Computed values

| Formula | Space group | Case | Theory | Remark | Result | experiment |
|---|---|---|---|---|---|---|
| Se1 Sn1 | Cmcm, no. 63 | -1.5% uniaxial strain along [100], other dimensions held | optB88-vdW | doubtful: the k-points may have missed a band edge, or a crossing of bands | hole mass (harmonic mean over directions) 0.136 m_e | unstrained Se1 Sn1 (orthorhombic Pnma (layered, black-phosphorus-like)): hole mass = 0.2 m_e (Shubnikov-de Haas oscillations) |
| ordered Hf₀.₂₅Ti₀.₇₅O₂ | C2/m, no. 12 | +2% biaxial strain in the (100) plane, other dimensions held | DFT (PBE) | - | hole mass (harmonic mean over directions) 2.567 m_e | - |
| B1 CsF | - | at 4 GPa | r²SCAN+rVV10 | - | hole mass (harmonic mean over directions) 1.523 m_e | - |
| cubic diamond (C) | - | -1% biaxial strain in the (001) plane | GFN1-xTB (tight binding) | - | hole mass (harmonic mean over directions) 0.417 m_e; energy relative to the unstrained cell 4.262 meV/atom; mean in-plane stress, positive in tension -12.44 GPa | unstrained C (diamond, Fd-3m): hole mass = 1.1 m_e (300 K) |